Computed values

* cubic perovskite strontium ferrate(IV) in Pm-3m, no. 221: PBEsol mean atomic volume 11 Å³ per atom
* ThRu2Pb2 in I4/mmm: PET-OMat-S (machine-learned potential) mean atomic volume 23 Å³ per atom
* MgCu2SiSe4 in Pmn21, no. 31, -3% [100] uniaxial strain: PET-OMat-S (machine-learned potential) mean atomic volume 22 Å³ per atom [measured: unstrained MgCu2SiSe4 (Pmn21): volume 21.98 Å³/atom (293 K, diffraction)]
* Fe7Co3Pd3Ni in P4mm, no. 99, biaxial ε_∥ = +1.2%, (001) plane: PBE mean atomic volume 13 Å³ per atom
* AgCuAl2 in P-6m2, no. 187, biaxial ε_∥ = +2%, (10-10) plane: SevenNet-0 (machine-learned potential) mean atomic volume 16 Å³ per atom
* Zn2HfSiO6 in P21/c, no. 14: PBEsol mean atomic volume 10 Å³ per atom
* MnFe2Pd2Ni7 in Pmm2, no. 25: PBE mean atomic volume 12 Å³ per atom
* GeBiSbTe4 in I-4m2, no. 119: r2SCAN mean atomic volume 33 Å³ per atom
* wurtzite BeO in P63mc: r2SCAN mean atomic volume 7 Å³ per atom [measured: volume 6.90 Å³/atom (diffraction)]
* HfSTe in P3m1, no. 156: rVV10 mean atomic volume 27 Å³ per atom
* MoFeCo2P2 in P-62m, no. 189: SevenNet-0 (machine-learned potential) mean atomic volume 12 Å³ per atom
* PbZnTe2 in P-6m2, no. 187: optB88-vdW mean atomic volume 40 Å³ per atom